First-principles data

Formula & Symmetry & Case & Functional & Remark & Result & experimental value \\
\hline
TaNb$_{2}$Au$_{6}$ & R-3m & under 2 GPa & HSE06 & - & lowest optical phonon at the zone centre (negative if imaginary) 51.08 cm⁻¹ & - \\
Ta$_{2}$W$_{2}$Ru & C2/m & - & HSE06 & - & density of states within about 0.2 eV of the Fermi level 0.565 states/eV per atom & - \\
MgTiPtIr & F-43m & - & r²SCAN+SOC & - & volume 15 Å³/atom & - \\
Hf$_{2}$IrNi$_{3}$ & R-3m & - & PBEsol+DMFT & - & largest lasting moment of a d shell in the paramagnet 0.071 μB; largest instantaneous moment of a d shell 1.052 μB; mass enhancement of the quasiparticles 1.213 & - \\
Ni$_{2}$CuAl & Fm-3m & - & WC & - & volume 11 Å³/atom & - \\
K$_{2}$GeAs$_{2}$ & Ibam & - & PET-MAD-S 1.6 (machine-learned potential) & - & volume 31 Å³/atom & volume = 30.58 Å³/atom (diffraction) \\
Ru7Cu & Fm-3m & - & PET-OMat-S (machine-learned potential) & without LO-TO splitting & highest zone-center phonon 212 cm-1 & - \\
Ti$_{4}$NiAg & Cmmm & - & HSE06 & - & lowest optical phonon at the zone centre (negative if imaginary) -114.0 cm⁻¹ & - \\